* AlB2-type tantalum diboride (space group P6/mmm), +1.2% shear deformation between [0001] and [11-20]: DFT-PBEsol density of states within about 0.2 eV of the Fermi level 0.327 states/eV per atom, mean Fermi velocity 8.868 10⁵ m/s, energy relative to the unstrained cell 0.986 meV/atom, shear stress 2.831 GPa
* Sr2Si3O8 (space group C2/m): DFT (LDA) calculated band gap 3.64 eV
* TiCu3Al2 (space group P6_3/mmc): GAM energy of formation -0.16 eV per atom
* CoNi5 (space group P4/mmm), under biaxial strain of +1.5% in the (001) plane: AM05 density of states within about 0.2 eV of the Fermi level 1.450 states/eV per atom, spin polarisation near the Fermi level -76.78 %, largest spin moment on one atom 1.636 μB
* beta-oxygen: mBEEF largest spin moment on one atom 0.840 μB
* WNi5PtCu5 (space group Cm), at a pressure of 5 GPa: DFT-PBEsol density of states within about 0.4 eV of the Fermi level 0.599 states/eV per atom
* molybdenum monocarbide (space group P6_3/mmc), keeping the MoN lattice: HSE12s+SOC calculated band gap 0.00 eV [measured: unstrained MoC (NaCl type, Fm-3m): band gap = 0 eV (a metal, no gap)]
* SrGaTaO5 (space group C2/c): MACE-MPA-0 (machine-learned potential) energy of formation -2.86 eV per atom
* Cu3Rh2PtNi2 (space group Cm): PET-OMat-S (machine-learned potential) energy of formation 0.02 eV per atom
* barium stannate (space group R-3), at a pressure of 15 GPa: mBEEF volume 14.4 Å³ per atom [measured: BaSnO3 (Pm-3m) at ambient pressure: volume = 13.87 Å³/atom (diffraction)]
* KH2PO3Se (space group Cm), +3.6% shear deformation between [100] and [010]: DFT-r2SCAN energy relative to the unstrained cell 1.397 meV/atom, shear stress 0.826 GPa
* Al3InN4 (space group Pm-3m): DFT-r2SCAN median energy of the optical transitions 8.835 eV